Simulation summary

Cd2SnSeTe2 in Immm
functional: DFT-PBEsol
remark: without LO-TO splitting
highest phonon wavenumber at q = 0 (without LO–TO splitting): 132 cm-1

triclinic In2ZnMg3P2N8 in P1
functional: PET-OMat-S (machine-learned potential)
remark: without LO-TO splitting
highest phonon wavenumber at q = 0 (without LO–TO splitting): 880 cm-1

tetragonal MnAg2GeSe4 in I-42m
functional: PET-OMat-S (machine-learned potential)
remark: without LO-TO splitting
highest phonon wavenumber at q = 0 (without LO–TO splitting): 243 cm-1

tetragonal Al3AuNi4 in P4/mmm
functional: PET-OMat-S (machine-learned potential)
remark: without LO-TO splitting
highest phonon wavenumber at q = 0 (without LO–TO splitting): 388 cm-1

monoclinic Hf2Ga2O7 in C2/m
functional: MACE-MPA-0 (machine-learned potential)
remark: without LO-TO splitting
highest phonon wavenumber at q = 0 (without LO–TO splitting): 764 cm-1

orthorhombic Zr3CP in Cmcm
functional: PET-OMAD-S (machine-learned potential)
remark: without LO-TO splitting
highest phonon wavenumber at q = 0 (without LO–TO splitting): 601 cm-1

tetragonal Ga3Co4V in I4/mmm
functional: PET-OMat-S (machine-learned potential)
remark: without LO-TO splitting
highest phonon wavenumber at q = 0 (without LO–TO splitting): 281 cm-1

tetragonal CO2 in P42/mnm
functional: HSE06+D3
remark: without LO-TO splitting
highest phonon wavenumber at q = 0 (without LO–TO splitting): 2431 cm-1
measured: CO2 (alpha-CO2 (cubic), Pa-3): highest zone-centre phonon 2344 cm⁻¹ (film, 65 K, infrared transmission spectroscopy)

tetragonal CrPbLi2O4 in I-42m
functional: SevenNet-l3i5 (machine-learned potential)
remark: without LO-TO splitting
highest phonon wavenumber at q = 0 (without LO–TO splitting): 654 cm-1

CaCo2Pb2 in I4/mmm
functional: PET-OMat-S (machine-learned potential)
remark: without LO-TO splitting
highest phonon wavenumber at q = 0 (without LO–TO splitting): 207 cm-1

Sr2AgMg in P21/m
functional: DFT-PBEsol
remark: without LO-TO splitting
highest phonon wavenumber at q = 0 (without LO–TO splitting): 197 cm-1

CoRuNiSi6 in P3m1
functional: MACE-MPA-0 (machine-learned potential)
remark: without LO-TO splitting
highest phonon wavenumber at q = 0 (without LO–TO splitting): 358 cm-1

tetragonal Ga2NbTa2 in P4/mbm
functional: PET-OMat-S (machine-learned potential)
remark: without LO-TO splitting
highest phonon wavenumber at q = 0 (without LO–TO splitting): 295 cm-1

trigonal Cs3ClBr2 in P-3m1
functional: MACE-MPA-0+D3(BJ) (machine-learned potential)
remark: without LO-TO splitting
highest phonon wavenumber at q = 0 (without LO–TO splitting): 130 cm-1

tetragonal NiPt2W3 in P4/mmm
functional: DFT (LDA)
remark: without LO-TO splitting
highest phonon wavenumber at q = 0 (without LO–TO splitting): 228 cm-1

cubic Co2O3 in Ia-3
functional: MACE-MPA-0 (machine-learned potential)
remark: without LO-TO splitting
highest phonon wavenumber at q = 0 (without LO–TO splitting): 444 cm-1